{"formula": "PdIn2", "sg": "P4/nmm", "xc": "r²SCAN", "theoretical Eg [eV]": 0.0}
{"formula": "Rb2SnCl4Br2", "sg": "I4/mmm", "xc": "GGA-PBEsol", "theoretical Eg [eV]": 1.8}
{"formula": "ordered Ge0.5Si0.5C", "sg": "P-4m2", "case": "P = 8 GPa", "xc": "evGW0@PBEsol", "theoretical Eg [eV]": 2.3}
{"formula": "Be3ZnSe4", "sg": "P-43m", "case": "P = 7.5 GPa", "xc": "r²SCAN", "theoretical Eg [eV]": 3.0}
{"formula": "Au3SnSb2", "sg": "I4/mmm", "xc": "HSE", "theoretical Eg [eV]": 0.0}
{"formula": "Pt3In2Cu", "sg": "P-3m1", "case": "at the lattice parameters of Pt3Ag2Cu", "xc": "r²SCAN", "theoretical Eg [eV]": 0.0}
{"formula": "Al5P2As3", "sg": "Imm2", "xc": "r2SCAN0", "theoretical Eg [eV]": 3.0}
{"formula": "GaAl2N3", "sg": "Imm2", "case": "P = 10 GPa", "xc": "HSE", "theoretical Eg [eV]": 4.5, "experimental value": "GaAl2N3 (alloy, P63mc): band gap 4.87 eV (film, optical transmittance and reflectance)"}
{"formula": "Ru2CuAl3", "sg": "P3m1", "case": "at the lattice parameters of Ag2CuAl3", "xc": "rMS-RPBEl", "theoretical Eg [eV]": 0.0}
{"formula": "Mg2Al2S3Te2", "sg": "P-3m1", "xc": "DD-r2SCANH", "theoretical Eg [eV]": 3.5}
{"formula": "MgCdHgS3", "sg": "Cm", "xc": "r²SCAN", "theoretical Eg [eV]": 1.5}
{"formula": "Ga3B2P5", "sg": "Imm2", "case": "at the lattice parameters of Ga3B2As5", "xc": "vdW-DF3-opt1", "theoretical Eg [eV]": 0.9}
{"formula": "zinc-blende germanium carbide", "xc": "DD-r2SCANH+SOC", "theoretical Eg [eV]": 2.6}
{"formula": "NbMo2W", "sg": "Ama2", "xc": "HSE12", "theoretical Eg [eV]": 0.0}
{"formula": "Hf5In", "sg": "P4/mmm", "xc": "HSE", "theoretical Eg [eV]": 0.0}
{"formula": "LaNiSn2Ge", "sg": "I4mm", "xc": "HSE", "theoretical Eg [eV]": 0.0}
{"formula": "NaLa2InTe4", "sg": "P2/m", "xc": "r²SCAN", "theoretical Eg [eV]": 0.7}
{"formula": "ordered BaSe0.25Te0.75", "sg": "Pmmm", "case": "-0.8% equibiaxial strain in (001)", "xc": "r2SCANh", "theoretical Eg [eV]": 2.5}
{"formula": "OsSbS", "sg": "P21/c", "case": "at the lattice parameters of FeSbS", "xc": "LDA", "theoretical Eg [eV]": 1.4, "experimental value": "unstrained OsSbS (P21/c): band gap 1.2 eV (powder, 300 K, handbook value)"}
{"formula": "PbHg3Se2Te2", "sg": "Cm", "xc": "HSE", "theoretical Eg [eV]": 0.7}
{"formula": "BeZn3O4", "sg": "I-42m", "case": "at 7.5 GPa", "xc": "PBEsol+D3(BJ)", "theoretical Eg [eV]": 1.7}
{"formula": "InBNAs", "sg": "R3m", "xc": "OFR2", "theoretical Eg [eV]": 0.0}
{"formula": "KRhTe2", "sg": "P-3m1", "xc": "HSE", "theoretical Eg [eV]": 1.0}
{"formula": "wurtzite GaN", "sg": "P63mc", "xc": "BEEF-vdW", "theoretical Eg [eV]": 1.7, "experimental value": "band gap 3.4 eV (2H)"}